Calculated properties

At the DFT (r2SCAN) level, ordered Si2.25Ge0.75N4 (space group P1, No. 1) shows a highest zone-centre vibration of the computed cell of 1033 cm⁻¹ and an energy of mixing from Si3N4 and Ge3N4 in the P31c structure of 3.992 meV/atom.
At the DFT (r2SCAN) level, Ca3WO6 (space group C2/m) (+3% uniaxial strain along [100]) shows a longest distance from O to its first shell of neighbours of 1.929 Å and a mean transverse strain of -0.624 %.
According to DFT (PBEsol), SrPbSn2O6 (space group R3, No. 146) (uniaxial [0001] strain of +1.6%) has a volume of 15 Å³ per atom.
At the PET-OMat-S (machine-learned potential) level, MoPt2Cu (space group Pmmm) shows a formation energy of -0.2 eV per atom.
At the PET-OMAD-S (machine-learned potential) level, ordered Ga0.25Al0.75Sb0.25As0.75 (space group R3m, No. 160) (uniaxial [1-100] strain of -3.6%) shows a lowest optical phonon at the zone centre (negative if imaginary) of 42.25 cm⁻¹.
Experiment gives unstrained GaNbO4 (C2) a volume of 12.59 Å³/atom (diffraction). According to DFT (r2SCAN), GaNbO4 (space group C2/m, No. 12) (under biaxial strain of +0.75% in the (001) plane) has a volume of 13 Å³ per atom.
According to HISS, HfV3P2 (space group I4mm) (-0.75% biaxial strain in the (110) plane) has a volume of 14 Å³ per atom.
At the DFT (PBEsol) level, LaScInN3 (space group P2/m, No. 10) shows a formation energy of -0.9 eV per atom.
According to hybrid DFT (HSE06), FeAl (space group Imma, No. 74) (remark: doubtful: it relaxed to a cell whose proportions differ from the given one's by over 8%) has a net magnetic moment of 1.3 μB per atom.
At the DFT (PBEsol) level, ordered Sn0.5Si0.125Ge0.375 (space group Pmm2, No. 25) shows a lowest optical phonon at the zone centre (negative if imaginary) of 29.83 cm⁻¹.
According to TASK, Mg2CdSe2Te (space group Cmc21, No. 36) has a mean electron effective mass of 0.26 electron masses.
At the PBEsol+D3(BJ) level, O (space group P42/mnm, No. 136) (remark: doubtful: it relaxed to a cell whose proportions differ from the given one's by over 8%) shows a largest spin moment on one atom of 0.624 μB.
According to BEEF-vdW, CaAg2Ga4 (space group I4/mmm, No. 139) has a density of states within about 0.2 eV of the Fermi level of 0.452 states/eV per atom.
According to AM05, K3NbS4 (space group I-43m, No. 217) (remark: doubtful: it includes the strain energy of another functional's geometry) has a formation energy of -1.1 eV per atom.
At the DFT (PBEsol) level, BaGa2Se2Te2 (space group Cccm, No. 66) shows a volume of 31 Å³ per atom.
When BaTiP2O8 (phase not stated) is measured, the band gap is 3.8 eV (298 K). According to HSE12, BaTiP2O8 (space group P-3m1, No. 164) has a calculated band gap of 4.7 eV.